Crystal  Symmetry  Case  Method  Remark  Result  measured
BiSb₃Te₆  P1  neutral V_Te (site 5 of 6), periodic cell with 30 atoms  PBE0  -  computed largest energy gap near the Fermi level 1.311 eV; computed energy gap between occupied and unoccupied states 1.311 eV  undoped BiSb3Te6 (alloy, R-3m): band gap = 0.17 eV (FTIR absorption edge)
Sb₂STe₂  R3m  -  PBE+D3(BJ)  -  harmonic average of the effective mass of holes over crystal directions 0.181 m_e; arithmetic mean of the Voigt and Reuss shear moduli 25.32 GPa; Young's modulus E in the Hill approximation 63.12 GPa; elastic stiffness coefficient c11 85.52 GPa; elastic stiffness coefficient c12 26.41 GPa  -
InGaSe2  P4/mmm  (110) surface, 8.6 Å film  vdW-DF-C09  -  WF 4.8 eV  -
FeMg3S8  R-3  -  GGA-PBEsol  -  lattice parameter a 8.284 Å; c-axis lattice parameter 10.22 Å  -
(010) ordered NiGe₀.₅Si₀.₅ surface  P2₁/m  film thickness 5.1 Å  GGA-PBE  -  average DOS within approximately ±0.2 eV of the Fermi level 0.545 states/eV per atom  -
(110) AlN surface  Fm3̄m  film thickness 7.2 Å  PBE+D3(BJ)  -  valence band maximum below the vacuum level 4.5 eV  AlN (P63mc): ionisation energy = 9.5 eV (air-exposed epitaxial film, unchanged after sputter and anneal, synchrotron ARUPS)
SnCuO₂  Cm  -  MACE-MPA-0 (machine-learned potential)  doubtful: it includes the strain energy of another functional's geometry  formation energy -0.9 eV/atom  -
MoRuNi  C2/m  (001) surface, 12.0 Å film  GGA-PBEsol  -  WF 4.9 eV  -
MnVP2  Pmn21  -  MACE-MPA-0 (machine-learned potential)  without LO-TO splitting  highest phonon wavenumber at q = 0 (without LO–TO splitting) 304 cm⁻¹  -
4H-SiC  P6₃mc  N_C (site 2 of 2), 1 out of 16  r²SCAN  doubtful  net spin magnetic moment per cell 0.186 μ_B; largest atomic spin magnetic moment 0.013 μ_B  -
YInGeMoS₈  I4̄m2  -  LDA  doubtful: it includes the strain energy of another functional's geometry  formation energy -0.7 eV/atom  -
CdSiSeTe₂  R3m  ultrathin sheet, 2 monolayers  optB88-vdW  -  average DOS within approximately ±0.2 eV of the Fermi level 0.436 states/eV per atom  -
GaAlAsSb  R3m  neutral Al-on-As antisite, 28-atom cell  PW91  -  largest atomic spin magnetic moment 0.000 μ_B  -
LiBiO3  R-3c  -  GGA-PBE  -  lattice parameter a 5.452 Å; c-axis lattice parameter 14.45 Å; theoretical density 7.066 g cm⁻³; average distance from each atom to its closest neighbor 1.967 Å; mean bond length at the Li site for 3-fold coordination 1.924 Å  -
PdSe2  Pbca  neutral Pd-on-Se antisite, 24-atom cell, Se-rich  r²SCAN+rVV10  -  formation energy E_f 1.7 eV  -
Na₃AgIn₂  Fd3̄m  Mg_Ag, 1 out of 4  rev-vdW-DF2  -  average DOS within approximately ±0.4 eV of the Fermi level 0.347 states/eV per atom  -
γ-TiCu  P4/nmm  (100) surface, 9.4 Å film  PW91  -  WF 3.1 eV  -
hexagonal close-packed Pt  -  -  GGA-PBEsol  doubtful  average DOS within approximately ±0.4 eV of the Fermi level 1.612 states/eV per atom  -
rucklidgeite (PbBi₂Te₄)  -  ultrathin sheet, 1-layer-thick film  rev-vdW-DF2  -  EA 4.6 eV  -
GdYPt₂Bi₂  R3m  Sr_Y, 1 out of 4  GGA-PBEsol  doubtful  net spin magnetic moment per cell 28.3 μ_B; largest atomic spin magnetic moment 6.828 μ_B  -
ScBiAl₂O₆  R3  -  WC  -  effective mass of electrons 0.54 m_e  -
normal spinel MgIn₂O₄  -  -  LDA  -  ν (Hill average) 0.319; isotropic aggregate VP 6.224 km/s; aggregate shear-wave velocity VS 3.207 km/s; Debye temperature from elastic wave velocities 461.8 K  -
ordered InP₀.₆Sb₀.₄  I4̄m2  -  GGA-PBEsol  -  elastic stiffness coefficient c44 32.47 GPa; ν (Hill average) 0.299; empirically estimated Vickers hardness 3.861 GPa; isotropic aggregate VP 4.121 km/s; aggregate shear-wave velocity VS 2.208 km/s; Debye temperature from elastic wave velocities 239.4 K  -
(100) theta-Al₂O₃ surface  C2/m  film thickness 17.2 Å  HSE06@PBE  -  computed band gap Eg 6.2 eV  bulk Al2O3 (θ, C2/m): band gap = 7.4 eV